| Crystal | Space group | System | experiment | Theory | Result |
|---|---|---|---|---|---|
| γ-titanium monohydride | #131 | - | - | MACE-MPA-0 (machine-learned potential) | softest optical mode frequency at q = 0 (negative if unstable) 166.9 cm-1 |
| strontium chloride | #58 | lattice fixed to that of CaCl2 | - | DFT (PBEsol) | softest optical mode frequency at q = 0 (negative if unstable) -34.11 cm-1 |
| ordered Mg0.5Zn0.5O | #166 | lattice fixed to that of MgMnO2 | - | PET-OMat-S (machine-learned potential) | softest optical mode frequency at q = 0 (negative if unstable) 127.0 cm-1 |
| hexagonal diamond Si | P63/mmc | -1% biaxial strain in the (10-10) plane | - | LAK | softest optical mode frequency at q = 0 (negative if unstable) 128.2 cm-1 |
| NaTlF4 | R-3m | - | - | DFT (LDA) | softest optical mode frequency at q = 0 (negative if unstable) 105.6 cm-1 |
| PbCdSeTe | #160 | - | - | DFT (r2SCAN) | softest optical mode frequency at q = 0 (negative if unstable) 46.49 cm-1 |
| wurtzite gallium(III) nitride | #186 | -2% biaxial strain parallel to (0001) | - | PET-MAD-S 1.6 (machine-learned potential) | softest optical mode frequency at q = 0 (negative if unstable) 139.0 cm-1 |
| 4H-silicon carbide | #186 | [0001] axis strained uniaxially by -2% | unstrained SiC (4-layer polytype, P63mc): electronic permittivity 6.56 (in the basal plane, long-wavelength limit of Cauchy fit to measured indices) | DFT (PBEsol) | softest optical mode frequency at q = 0 (negative if unstable) 188.6 cm-1; orientationally averaged electronic relative permittivity εr,∞ 7.114 |
| BaSrHfTiO6 | #216 | -1.5% biaxial strain parallel to (001) | - | DFT (PBEsol) | softest optical mode frequency at q = 0 (negative if unstable) -110.6 cm-1; orientationally averaged electronic relative permittivity εr,∞ 5.371; isotropically averaged refractive index n(λ → ∞) 2.318; linear birefringence (e-ray index minus o-ray index) -0.017 |
| InCu3S3 | #148 | - | - | MACE-MPA-0 (machine-learned potential) | softest optical mode frequency at q = 0 (negative if unstable) 68.34 cm-1 |
| Zn4S2SeTe | P3m1 | - | - | Stillinger-Weber (force field) | softest optical mode frequency at q = 0 (negative if unstable) 55.73 cm-1 |
| KInSn | #216 | - | - | PET-MAD-S 1.6 (machine-learned potential) | softest optical mode frequency at q = 0 (negative if unstable) 118.2 cm-1 |
| hafnium disulphide | - | isolated sheet, ε_biax = +3% in plane | - | DFT (r2SCAN) | softest optical mode frequency at q = 0 (negative if unstable) 145.1 cm-1 |
| hcp copper | - | - | - | GFN1-xTB (tight binding) | softest optical mode frequency at q = 0 (negative if unstable) 63.51 cm-1 |
| LaTiO2Se | #123 | - | - | SevenNet-0 (machine-learned potential) | softest optical mode frequency at q = 0 (negative if unstable) -253.9 cm-1 |
| ordered Cd0.2Hg0.8S | #119 | - | - | DFT (PBE) | softest optical mode frequency at q = 0 (negative if unstable) 23.95 cm-1 |